Q: What does r2SCAN give for Y2SnTe in P4/mmm, #123?
A: The cell volume per atom is 29.8 Å3/atom.

Q: What does linear response in r²SCAN give for InPb in R-3m, #166?
A: The electron-phonon coupling constant is 1.68.

Task: estimate the r²SCAN, for the best-conducting or the mean polarisation result for BaSb2Te5 in P4/mmm, #123.
Answer: energy of the lowest-lying plasmon mode for the most conducting or the mean polarization 4.43 eV

Q: What does HSE06 give for antiperovskite Mg3SbN?
A: The cell volume per atom is 16.4 Å3/atom.

Q: What does TASK give for RbBaBeF5 in P3m1, #156?
A: The computed VBM–CBM gap is 9.93 eV.

Q: What does r²SCAN+rVV10 give for TlPb3S3F in R3m, #160?
A: The cell volume per atom is 24.9 Å3/atom.

Q: What does HSE06 give for SrAl2P2 in P63/mmc?
A: The computed minimum direct band gap is 2.07 eV.

Task: estimate the r2SCAN result for NbFeAs in F-43m, #216 (temperature: 300).
Answer: Γ_4ph/Γ_total of heat-carrying phonons at 300 K (r2SCAN, BTE) 5 % and phonon mean-free-path at a normalised accumulated thermal conductivity of 0.5 at 300 K (Peierls–Boltzmann equation, r²SCAN) 46.4 nm

Q: What does r2SCAN give for LiBF4 (lithium tetrafluoroborate) in I41/amd, #141?
A: The total (electronic + ionic) dielectric constant is 17.6.

Q: What does r²SCAN+D4 give for LaSbTe4 in P4mm, #99?
A: The cell volume per atom is 31.9 Å3/atom.

Task: estimate the r2SCAN result for TaB2Se4 in P3m1, #156.
Answer: theoretical density 6.27 g/cm3, cohesive energy of the solid 4.85 eV per atom and density of states at the Fermi energy 0.19 per eV per atom

Task: estimate the r2SCAN result for AuAlGeSe4 in Pc.
Answer: cell volume per atom 26.0 Å3/atom

Q: What does r²SCAN+rVV10 give for CaIBr (calcium bromide iodide) in Pnma, #62?
A: The formation energy per atom is -2.05 eV per atom.

Q: What does r2SCAN give for Li2Th3Si3H in P-62m, #189?
A: The maximum local magnetic moment is 0.04 Bohr magnetons, the net magnetization is 0.07 T and the absolute value of the spin polarization at EF is 70 %.

Q: What does r²SCAN+rVV10 give for NaNbO2F2 in Pc?
A: The total magnetic moment per atom is 0.00 Bohr magnetons per atom.

Q: What does r2SCAN give for CaMgAu in Pnma, #62?
A: The total magnetic moment per atom is 0.00 Bohr magnetons per atom.

Task: estimate the PBE result for LiMg2Sn2 in I4/mmm, #139.
Answer: formation energy per atom -0.17 eV per atom

Q: What does r²SCAN+rVV10 give for Li3Si2 in R-3m?
A: The cell volume per atom is 14.4 Å3/atom.

Task: estimate the a learned potential, Reuss's bound at 300 K, on a structure that the potential relaxed and DFT didn't result for CaPrPdZn3 in R3m, #160.
Answer: Reuss-averaged bulk modulus BR at 300 K (ML potential) 65.4 GPa

Q: What does HSE06 give for SrHfAs2 in R-3m, #166?
A: The theoretical density is 7.01 g/cm3.

Task: estimate the r2SCAN result for Li3Sc(BO3)2 in P1.
Answer: formation energy per atom -2.77 eV per atom

Task: estimate the r²SCAN+rVV10, averaged at 300 K result for Mn3GeS4 in Pm-3m, #221.
Answer: average hole effective mass 0.09 m_0

Q: What does r2SCAN give for Y3NiGa3Si2 in P-62m, #189?
A: The total magnetic moment per atom is 0.00 Bohr magnetons per atom.

Q: What does r²SCAN, from the optical spectrum give for TiHCl in Pmmn, #59?
A: The intraband plasma frequency is 2.63 eV.

Q: What does r²SCAN+rVV10 give for CsLuCl3 in P63/mmc?
A: The computed VBM–CBM gap is 0.00 eV.

Q: What does PBE0 give for Cs14Zr7AsF39 in P3, #143?
A: The cell volume per atom is 21.6 Å3/atom.

Q: What does r2SCAN give for NaSrHg2 in P4/nmm, #129?
A: The total magnetic moment per atom is 0.00 Bohr magnetons per atom.

Q: What does a learned potential, harmonic, on a structure that the potential relaxed and DFT didn't give for Bi3OTe2 in P-3m1, #164?
A: The minimum optical mode frequency at Γ from a machine-learning force field (MLFF, imaginary modes negative) is -104 cm⁻¹, the highest Γ-point phonon frequency without LO-TO splitting (machine-learning potential) is 267 cm⁻¹, the lowest cell-doubling zone-boundary phonon frequency (MLIP, imaginary modes shown as negative) is -122 cm⁻¹, the most negative phonon frequency (MLIP, 0 if no imaginary modes) is -122 cm⁻¹ and the phonon ω_max (MLIP) is 267 cm⁻¹.

Task: estimate the PBEsol, quasi-harmonic to first order result for HgIn3Sb3Te in R3m.
Answer: average linear thermal expansion coefficient at 300 K (PBEsol) 6.1 10⁻⁶/K, mean linear CTE (300–1000 K, PBEsol) 6.4 10⁻⁶/K, average Grüneisen parameter at 300 K (PBEsol) 0.65 and (∂P/∂T)_V at 300 K from PBEsol 0.76 MPa/K

Q: What does r²SCAN, for the best-conducting or the mean polarisation give for Mg2Ni3Ge in R-3m (remark: above a zero of ε1 at 4.20 eV that is too damped to count)?
A: The energy of the lowest-lying plasmon mode for the most conducting or the mean polarization is 17.07 eV.

Task: estimate the a calculation of effective masses (r²SCAN on HSE06's structure, without spin-orbit coupling) result for SrIn2O4 in Fd-3m.
Answer: lowest hole effective mass in any crystal direction 4.44 m_0, largest principal effective mass of holes 4.44 m_0, separation ΔE between the top valence band and the next lower band at the hole band edge 0.00 eV, r2SCAN minimum direct CB1–CB2 splitting near the CBM 3.78 eV and closest approach in energy of the top valence band to the next lower band around the VBM 0.00 eV

Q: What does PBEsol, at 300 K with vibrations give for TbTl in Cmcm, #63?
A: The PBEsol volume at 300 K including vibrational effects is 28.02 Å3/atom.
Measurements on TbTl (Pm-3m) find a volume of 26.58 Å³/atom (diffraction).